Compound; Symmetry; Case; Theory; Remark; Result; measured
Pb3Sn2SeTe4; Cm; As_Te center (site 2 of 4), 1 in 12; vdW-DF; doubtful: it includes the strain energy of another functional's geometry; energy of substitution 1.3 eV; -
TiRu6Si5(010) surface; Cmmm; 18.7 Å film; vdW-DF3-opt1; doubtful: it includes the strain energy of another functional's geometry; surface energy σ 1.8 J m⁻²; -
M-type GdTaO4; C2/c; -; MACE-MPA-0 (machine-learned potential); -; V/N 13 Å3/atom; GdTaO4 (P2/c): volume 12.61 Å³/atom (diffraction)
Na2TiTeO6(11-20) surface; R-3; 8.1 Å film; HISS; -; EA 4.1 eV; -
Cs2AgCl7(010) surface; I4/mmm; 7.6 Å film; PBEsol+D3(BJ); -; EA 5.9 eV; -
ordered In0.875Ga0.125Se0.625S0.375; P3m1; Sb_S center (site 3 of 3), 1 in 12; mBEEF; -; "total spin magnetic moment of the cell 1 μB; largest atomic spin magnetic moment 0.167 μB"; -
InGaAlP3; P21; Va_Ga^× center, 24-atom cell, from the pure elements; LDA; doubtful: it includes the strain energy of another functional's geometry; defect formation energy 4.4 eV; -
VSnS4(110) surface; Imma; 4.9 Å film; HSEsol; -; largest atomic spin magnetic moment 0.956 μB; -